Computed values

Cl [#64], at 6 GPa by r2SCAN+D3(BJ) → volume 20.3 Å³ per atom [observed: Cl (Cmce) at ambient pressure: volume = 27.53 Å³/atom (22 K, diffraction)]
intermetallic Ti3MoPb2 [#65] by r2SCAN-L → volume 18.8 Å³ per atom
intermetallic Mg2La3Sn [#65], uniaxial [010] strain of -1.2% by BEEF-vdW → volume 31.1 Å³ per atom
lead mercury telluride PbHg2Te3 [#164], at 1 GPa by PBEsol → volume 28.4 Å³ per atom
intermetallic LuNi5 [#191], uniaxial [0001] strain of +1% by PET-OMat-S (machine-learned potential) → volume 13.2 Å³ per atom [observed: unstrained LuNi5 (P6/mmm): volume = 13.39 Å³/atom (diffraction)]
Sr3PtAl2InPb2 [#38] by PET-OMAD-S (machine-learned potential) → volume 26.0 Å³ per atom
Ga3PAsSb [#156] by PET-MAD-S 1.6 (machine-learned potential) → volume 23.9 Å³ per atom
intermetallic NbMo8 [#139] by r2SCAN → volume 15.9 Å³ per atom